Computed values

At the DFT-LDA level, hexagonal ordered Si₀.₅Ge₀.₅ (#194) (P = 4.5 GPa) shows a calculated bandgap energy of 0.00 eV. Experiment gives Si0.5Ge0.5 (alloy, amorphous) an optical gap of 1.43 eV (film, hydrogenated a-Si,Ge:H, about 50 at.% Ge, magnetron sputtered, Tauc plot).
According to PBE0, orthorhombic ordered W₀.₂₅Mo₀.₇₅Se₀.₅Te₁.₅ (#44) (shear strain of +2.25% between the [001] and [100] directions) (remark: doubtful: the k-points may have missed a band edge, or a crossing of bands) has a calculated bandgap energy of 1.70 eV.
At the DFT (PBE) level, monoclinic Ta₂Br (#12) shows a calculated bandgap energy of 0.00 eV.
At the PBE+D3(BJ) level, monoclinic InGaAlP₃ (#8) (ordering with Cm symmetry, 57% of pairs unlike) shows a calculated bandgap energy of 1.43 eV.
At the DFT (PBEsol) level, In2GaAlAs4 (Pm) (+3% biaxial strain in the (100) plane, other dimensions held) shows a calculated bandgap energy of 0.00 eV.
At the PBE+D3(BJ) level, trigonal MgZnAsF (#156) (P = 2 GPa) shows a calculated bandgap energy of 0.53 eV.
At the DFT (PBE) level, C15 ScAl₂ (#227) (-1.5% axial strain in the [111] direction) shows a calculated bandgap energy of 0.00 eV. As measured, unstrained ScAl2 (C15 (Cu2Mg type), Fd-3m) has a band gap of 0 eV (a metal, no gap).
According to WC, LaAuIn (P-62m) (on the lattice of GdAuIn) has a calculated bandgap energy of 0.00 eV.
At the PBE+rVV10L level, Rb3Na2Br5 (I4/mmm) (+1.5% biaxial strain in the (001) plane) shows a calculated bandgap energy of 3.64 eV.
At the rev-vdW-DF2 level, trigonal ordered W₀.₂₅Mo₀.₇₅Se₀.₇₅Te₁.₂₅ (#156) (shear strain of +2.25% between the [11̄00] and [0001] directions) shows a calculated bandgap energy of 0.52 eV.
According to GW (G0W0@PBE), cubic barium titanate (#221) (+1.5% axial strain in the [111] direction) has a calculated bandgap energy of 3.05 eV. Experiment gives unstrained BaTiO3 (Pm-3m) a band gap of 3.41 eV (thermal gap from high-temperature equilibrium conductivity (above 600 C), conductivity minimum vs PO2).
At the HSE06 hybrid DFT level, tetragonal ordered PbHf₀.₅Zr₀.₅O₃ (#123) (using the Pb₂HfTiO₆ cell parameters) shows a calculated bandgap energy of 3.39 eV.
At the PBE+D3(BJ) level, hexagonal InTe (indium monotelluride) (#194) shows a calculated bandgap energy of 0.25 eV. Measurements on InTe (P63/mmc) find a band gap of 1.8 eV (film, 2 layers, scanning tunnelling spectroscopy).
According to HSEsol, monoclinic ordered Hf₀.₅Zr₀.₅O₂ (#7) (P = 4.5 GPa) has a calculated bandgap energy of 5.33 eV.
According to GW (G0W0@PBE), hexagonal Na3Sb (P63/mmc) (+1.5% biaxial strain in the (0001) plane) has a calculated bandgap energy of 0.99 eV. As measured, Na3Sb (hexagonal, Na3As type, P63/mmc) has a band gap of 1.1 eV (n-type).
At the DFT (PBE) level, CsBrF (I4/mmm) (+1.5% biaxial strain in the (001) plane, other dimensions held) shows a calculated bandgap energy of 2.42 eV.
According to DFT-LDA, orthorhombic PbMg₄Se₅ (#44) has a calculated bandgap energy of 1.39 eV.
At the DFT (PBE) level, tetragonal potassium hexachlorostannate (+3.6% (001) biaxial strain) shows a calculated bandgap energy of 2.66 eV.
At the PBE0@PBE level, orthorhombic LaHfNO₂ (#51) shows a calculated bandgap energy of 3.19 eV. Measurements on LaHfNO2 (Pnma) find a band gap of 3.35 eV.
According to PBE+D3(BJ), orthorhombic barium orthosilicate (P = 4 GPa) has a calculated bandgap energy of 5.04 eV.
According to WC, CoGe (Pm-3m) has a calculated bandgap energy of 0.00 eV. Measurements on CoGe (P213) find a band gap of 0 eV (metallic, no gap).
At the HSE06@PBE level, rhombohedral Mg₂AsI (#160) (+1.5% (0001) biaxial strain) shows a calculated bandgap energy of 1.48 eV.
At the rev-vdW-DF2 level, orthorhombic WO₂Br₂ (tungsten dioxydibromide) (#51) (+1% axial strain in the [100] direction) shows a calculated bandgap energy of 0.54 eV.
At the DFT (PBEsol) level, luberoite (Pt₅Se₄) (ε_biax = -4.5% in the (001) plane, all other strains zero) shows a calculated bandgap energy of 0.00 eV.
According to SCAN, tetragonal AlHf₂TaO₈ (#82) has a calculated bandgap energy of 3.89 eV.
At the DFT (PBE) level, monoclinic ZnAl₂SiN₄ (#6) shows a calculated bandgap energy of 2.47 eV.
According to DFT (PBEsol), trigonal Ag₂CuAl (#156) has a calculated bandgap energy of 0.00 eV.
At the rev-vdW-DF2 level, trigonal Mg₃SSe₂ (#156) (-1.5% axial strain in the [112̄0] direction) shows a calculated bandgap energy of 2.47 eV.
According to LDA+U, rhombohedral BiFeO₃ (bismuth ferrite) (#161) (remark: not the ground state) has a calculated bandgap energy of 0.60 eV.
At the DFT (PBE) level, orthorhombic CuCoAl (#47) (using the CuRhAl cell parameters) shows a calculated bandgap energy of 0.00 eV.
According to HSE06@PBE, tetragonal YLuAl₂O₆ (#121) has a calculated bandgap energy of 5.66 eV.
According to DFT-LDA, TiSiC2 (P63mc) (on the lattice of ZrSiC2) has a calculated bandgap energy of 1.14 eV.